## CuIn3P2S2 (P-4m2)
LDA results
remark: doubtful: the gap is so narrow that the bands may be crossed or inverted
computed band gap: 0.14 eV

## ZrTiN2 (C2/m)
HSE06 results
computed band gap: 0.00 eV

## LiNCO (R-3)
CAM-B3LYP results
computed band gap: 9.50 eV

## 1T-hafnium diselenide (P-3m1), 6 GPa
r²SCAN+rVV10 results
remark: doubtful: the gap is so narrow that the bands may be crossed or inverted
computed band gap: 0.14 eV
observed: HfSe2 (P-3m1): band gap = 1.13 eV (n-type)

## AgAlSiO4 (I-4)
B1WC results
computed band gap: 3.78 eV

## BeMg3Te2S2 (Cm)
HSE06 results
computed band gap: 2.52 eV

## V2Pt3Zn (P4/mmm), +0.75% uniaxial deformation along [001]
HSE06 results
computed band gap: 0.00 eV

## TlInCl3 (R3), (0001) in-plane biaxial strain of +1.5%, no out-of-plane cell relaxation
DD-r²SCANH results
computed band gap: 3.90 eV

## SrMnSn (P4/nmm), lattice parameters set to BaMnSn values
LDA results
remark: doubtful: the gap is so narrow that the bands may be crossed or inverted
computed band gap: 0.14 eV

## rhombohedral aluminum carbide (R-3m), +1.5% equibiaxial strain in (11-20)
PBEsol results
computed band gap: 1.10 eV
observed: unstrained Al4C3 (R-3m): band gap = 2.3 eV (single crystal, optical absorption)

## AgIn3As2Se2 (P-4m2)
HSE06 results
computed band gap: 0.48 eV

## Nb3Ru6InGa2 (Immm)
HSE12s results
remark: doubtful
computed band gap: 0.25 eV

## Sc3HfTa2P6 (C2/m), lattice parameters set to Sc3HfZr2P6 values
AM05 results
computed band gap: 0.00 eV

## Cd6ZnSe7 (R3m)
LDA results
computed band gap: 0.39 eV

## Ag2CuAl (P4mm)
HSE03 results
computed band gap: 0.00 eV

## Sr2Li2AsPO8 (Amm2)
M11-L results
computed band gap: 4.17 eV

## scheelite zirconium germanate, (001) in-plane biaxial strain of +4.5%, no out-of-plane cell relaxation
DD-r²SCANH results
computed band gap: 5.79 eV

## V3Li (Cmmm)
HSE06 results
computed band gap: 0.00 eV

## HfTiNbC3 (I4mm)
r²SCAN results
computed band gap: 0.00 eV

## Ba2NiPt2 (P-3m1)
rMS-RPBEl results
computed band gap: 0.00 eV

## Li2HgSnSeTe3 (Cm), +2.4% uniaxial deformation along [010]
DD-r²SCANH results
computed band gap: 1.32 eV

## Zn3CdS2Se2 (Cm)
optB86b-vdW results
computed band gap: 1.23 eV

## Rb2AuH5 (I4mm), +2.4% equibiaxial strain in (001)
LMBJ results
computed band gap: 2.83 eV

## PtAlSi (F-43m)
OFR2 results
computed band gap: 0.00 eV